DFT (r2SCAN) run on SnGe5 (P-4m2) finished: atomic volume = 24.8 Å^3/atom
DFT (LDA) run on TaSi (P-6m2) finished: atomic volume = 15.4 Å^3/atom
HSE06+D3(BJ) run on NbS2 (C2/m) finished: atomic volume = 17.7 Å^3/atom
PET-OMat-S (machine-learned potential) run on K3Na6AsP2 (Immm) finished: atomic volume = 24.6 Å^3/atom
rVV10 run on Ni5BiTe2 (I4/mmm) finished: atomic volume = 18.5 Å^3/atom
hybrid DFT (HSE06) run on Mo4ZnC2P (P-6m2) finished: atomic volume = 12.8 Å^3/atom
SevenNet-l3i5 (machine-learned potential) run on SbB3P2As2 (P3m1) finished: atomic volume = 15.7 Å^3/atom
DFT (PBEsol) run on Ga4B2N4AsP (Cm) finished: atomic volume = 11.8 Å^3/atom
MACE-MPA-0 (machine-learned potential) run on ordered La3N2Se0.5S0.5 (C2/m) finished: atomic volume = 21.2 Å^3/atom
r2SCAN+SOC run on SrMgPtGe2 (I-4m2) finished: atomic volume = 20.4 Å^3/atom
DFT (PBEsol) run on β-TeO3, ε_[0001] = +1%, uniaxial finished: atomic volume = 11.7 Å^3/atom; vs experiment: unstrained TeO3 (R-3c): volume = 11.27 Å³/atom (diffraction)
DFT (r2SCAN) run on ZrAuGa (F-43m) finished: atomic volume = 20.5 Å^3/atom
DFT (PBEsol) run on BeHgCdTe3 (Imm2) finished: atomic volume = 29.8 Å^3/atom
DFT (PBEsol) run on Ru2Ge (Immm) finished: atomic volume = 14.1 Å^3/atom
DFT (r2SCAN) run on CsKAgSb (Ama2) finished: atomic volume = 38.9 Å^3/atom
DFT (LDA) run on MgAg2GeTe4 (I-42m) finished: atomic volume = 30.3 Å^3/atom
DFT (PBEsol) run on ZrAl7 (Fm-3m) finished: atomic volume = 16.9 Å^3/atom
BEEF-vdW run on InSbCl6 (P312) finished: atomic volume = 30.8 Å^3/atom
MACE-MPA-0 (machine-learned potential) run on Sr2Au3Ge (R-3m), (0001) biaxial strain, ε = -0.75% finished: atomic volume = 23.3 Å^3/atom
SevenNet-0 (machine-learned potential) run on TaSi5C4Ge2 (P3m1) finished: atomic volume = 13.9 Å^3/atom
DFT (PBEsol) run on TiCoAl5 (P4/mmm) finished: atomic volume = 15.0 Å^3/atom
DFT (PBEsol) run on ScNbAl4 (F-43m) finished: atomic volume = 16.5 Å^3/atom
Stillinger-Weber (force field) run on 4H-ZnS (P63mc), +1% uniaxial strain along [11-20] finished: atomic volume = 19.8 Å^3/atom; vs experiment: unstrained ZnS (4-layer polytype, P63mc): volume = 19.81 Å³/atom (diffraction)
PET-MAD-S 1.6 (machine-learned potential) run on NbTiPd2Cu2Al2 (P-4m2) finished: atomic volume = 14.5 Å^3/atom
DFT (r2SCAN) run on CsKPtC2 (P3m1) finished: atomic volume = 26.9 Å^3/atom
hybrid DFT (HSE06) run on AuSn2Sb (R3m) finished: atomic volume = 26.3 Å^3/atom
DFT (LDA) run on SrLaCo (Cmcm) finished: atomic volume = 28.0 Å^3/atom
vdW-DF3-opt2 run on Ca2BiSbO6 (R3) finished: atomic volume = 14.3 Å^3/atom
r2SCAN-L run on NbWSiC3 (P3m1), (10-10) biaxial strain, ε = -0.8% finished: atomic volume = 12.3 Å^3/atom
hybrid DFT (HSE06) run on Nd2AuZnSi2 (P-6m2) finished: atomic volume = 23.1 Å^3/atom
WC run on MoCuNi2 (I4/mmm) finished: atomic volume = 11.8 Å^3/atom
DFT (PBEsol) run on NaNbO3 (P4mm) finished: atomic volume = 12.4 Å^3/atom; vs experiment: NaNbO3 (Pbcm): volume = 11.89 Å³/atom (diffraction)